Computed values

* K2CuV2O8 [P21]: r²SCAN+U (remark: the magnetic order is undecided) maximum on-site magnetic moment 0.62 μ_B, net magnetization 0.06 T, min(E_non-FM) − E_FM -1 meV per magnetic atom
* Zr31N32 [Pm-3m], (100) facet: r2SCAN surface formation energy 1.51 J m⁻²
* FeScTe [F-43m]: r2SCAN formation energy -0.39 eV/atom
* Hf3MgO [Pm-3m]: r²SCAN+rVV10 calculated density 10.91 g cm⁻³, formation energy with respect to competing phases 256 meV atom⁻¹, crystal binding energy relative to isolated atoms 5.91 eV/atom, DOS(E_F) 0.34 per eV per atom
* Ni5Ge2Si3 [P21/c]: r2SCAN compression modulus 168 GPa
* Ta52GaSe27 [P1]: r²SCAN+D4 calculated density 11.91 g cm⁻³, formation energy with respect to competing phases 66 meV atom⁻¹, DOS(E_F) 0.59 per eV per atom
* 4H-gallium(III) arsenide: r2SCAN electronic dielectric permittivity ε_el (r2SCAN meta-GGA) 11.33 [measured: GaAs (cubic, F-43m): electronic permittivity = 10.89]
* NiIrSb2 [Pnnm]: r2SCAN volume per atom 18.4 Å^3/atom
* antiperovskite AuCa3N, (221) facet: PBEsol surface formation energy 0.87 J m⁻²
* Ta2SnO6 [C2/c], N on the O site (N_O): the study of a defect (r²SCAN, against HSE06's band edges, with one trapped carrier's self-interaction removed) defect formation energy E_f (E_F at midgap, most favorable chemical potentials) 1.46 eV
* Na4P2Se6 [C2/m]: r²SCAN+rVV10 volume per atom 25.4 Å^3/atom
* W2TiB4 [Pmma], (112) facet: r2SCAN workfunction 4.63 eV
* Ti2HfO6 [P-1]: r²SCAN+rVV10 formation energy -3.49 eV/atom
* Ga6Cu4Ni2Hf [Immm]: PBEsol volume per atom 13.4 Å^3/atom
* C15 Cr2Ta: r2SCAN volume per atom 13.7 Å^3/atom [measured: Cr2Ta (P63/mmc): volume = 14.11 Å³/atom (diffraction)]
* TaTiN2 [R-3m], (10-14) facet: r2SCAN r2SCAN molecular adsorption energy of CH4 -0.13 eV